First-principles data

With GGA-PBEsol, we obtain for wurtzite BeTe a cell volume per atom of 22.0 Å3/atom.

With DD-r2SCANH, we obtain for K$_{2}$BeGeCl$_{6}$ (R3, #146) a theoretical E$_{g}$ (direct) of 7.524 eV.

Calculations on InAl2As3 (Imm2) with GGA-PBEsol yield a frequency of the lowest Γ-point optical mode (negative values denote imaginary frequencies) of 64.90 1/cm, a lattice thermal conductivity at 300 K, averaged over x, y and z of 19.61 W m⁻¹ K⁻¹ and a lattice thermal conductivity (κ$_{xx}$ + κ$_{yy}$ + κ$_{zz}$)/3 at 300 K with one isotope per element of 19.64 W m⁻¹ K⁻¹.

Calculations on ordered Al$_{0.75}$Ga$_{0.25}$Te (Pm$\bar{3}$m, #221) with PET-MAD-S 1.6 (machine-learned potential) yield a cell volume per atom of 24.6 Å3/atom.

Calculations on LaCdSi (P63/mmc) with WC yield a DOS near E$_{F}$ (about ±0.2 eV) of 0.832 states/eV per atom.

With PET-OMat-S (machine-learned potential), we obtain for ordered Mg$_{0.2}$Cd$_{0.8}$Te$_{0.4}$Se$_{0.6}$ (P1, #1) (remark: without LO-TO splitting) a highest-frequency Γ mode without LO–TO splitting of 266 1/cm.

With HSE, we obtain for BiGaO$_{3}$ (Cm, #8) (+1% (001) biaxial strain) a longest Ga–neighbour distance in the first coordination sphere of 2.011 Å and a relative change in the (001) interplanar spacing of -0.784 %.

Calculations on AlB2-type MgB$_{2}$ with r²SCAN yield a C$_{33}$ of 267.7 GPa, a C$_{44}$ of 75.31 GPa, a highest zone-center phonon frequency of the computed cell of 746.4 1/cm, a Poisson's ratio (Hill) of 0.182, a polycrystalline longitudinal elastic wave velocity v$_{l}$ of 10.96 km/s and a polycrystalline shear wave velocity of 6.827 km/s. As measured, MgB2 (P6/mmm) has a Poisson's ratio of 0.183 (ceramic, resonant ultrasound spectroscopy).

Calculations on ordered In$_{0.8}$Al$_{0.2}$P$_{0.2}$Sb$_{0.8}$ (R3m, #160) with WC yield a cell volume per atom of 31.9 Å3/atom.

Calculations on GeSi$_{3}$C$_{3}$Sn (Pmm2, #25) with rVV10 yield a cell volume per atom of 15.7 Å3/atom.

Calculations on BaScO$_{3}$ (Pm$\bar{3}$m, #221) with r²SCAN yield a cell volume per atom of 14.6 Å3/atom.

Calculations on Ba2AgCuTe2F2 (P-4m2) (at 2 gigapascals) with M06-2X yield a theoretical E$_{g}$ (direct) of 5.121 eV.

Calculations on GeSbTe$_{3}$ (R3m, #160) with HSE03+SOC yield a theoretical electronic band gap of 0.00 eV.

With HSE, we obtain for ordered Cs$_{1.5}$Rb$_{0.5}$NaP (P3m1, #156) (remark: doubtful: it relaxed to a cell whose proportions differ from the given one's by over 8%; without LO-TO splitting) a highest-frequency Γ mode without LO–TO splitting of 183 1/cm.

With HSE, we obtain for TaCr$_{2}$Mn (F$\bar{4}$3m, #216) (+2.4% (111) biaxial strain) a cell volume per atom of 13.0 Å3/atom.

Calculations on Li$_{2}$MgSnSe$_{4}$ (I$\bar{4}$, #82) with GGA-PBEsol (remark: without LO-TO splitting) yield a highest-frequency Γ mode without LO–TO splitting of 349 1/cm.